We ran CAM-B3LYP on B₃NO₁₀Pb₃ in No. 62 (with r2SCAN cell and atomic positions) and found that its computed E_gap is 7.46 eV.
When beta-MgMoO₄ is calculated with vdW-DF3-opt2, the formation energy from the elements is -2.47 eV/atom. As measured, it has a formation enthalpy of -335.5 kcal/mol, or -2.425 eV/atom (298 K).
When marcasite-type FeSe₂ is calculated with PBE, the formation energy from the elements is -0.36 eV/atom. In the lab, it shows a formation enthalpy of -0.37553 eV/atom (298 K).
When chalcopyrite As₂CdSn in No. 122 is calculated with PBE, the a is 6.216 Å and the cell parameter along the c axis is 12.187 Å. In experiments on it, a = 6.093 Å.
We ran r²SCAN0 on NU in No. 225 and found that its spin moment at the U site is 1.78 Bohr magnetons. Measurements on it find an ordered moment of 0.75 μB (for U).
We ran HSE06+D3 on rock-salt CZr in No. 225 and found that its atomic volume is 12.5 Å^3/atom. Measurements on it find a volume of 12.98 Å³/atom (298 K, diffraction).
When T′-CuNd₂O₄ is calculated with AM05 (remark: 4f moments left out), the spin moment at the Cu site is 0.00 Bohr magnetons. Experimentally, it has an ordered moment of 0.46 μB (for Cu, 80 K, neutron powder diffraction).
We ran PET-OMat (a learned potential that was trained on PBE), at its own relaxed structure and not DFT's on C14 Al₂Hf in No. 194 and found that its atomic volume is 17.3 Å^3/atom.
When CeRu₂Si₂ in No. 139 is calculated with PBEsol, Reuss's bound at 300 K, on the crystal relaxed again in that, the compression modulus is 153 GPa.
We ran r²SCAN0 on O₅PRbTi in No. 33 and found that its computed minimum vertical gap between the valence and conduction bands is 5.99 eV. In experiments on it, the optical gap is 3.22 eV (along c, polarized transmission).
When tetragonal CsO₂ is calculated with r²SCAN, the a is 4.412 Å and the cell parameter along the c axis is 7.426 Å. In the lab, it shows a = 6.25 Å (C11, CaC2 type, face-centred tetragonal cell).
We ran rVV10 on Cr₂HgS₄ in No. 227 and found that its a is 10.384 Å. In the lab, Cr2HgS4 (Fd-3m) shows a = 10.237 Å (spinel).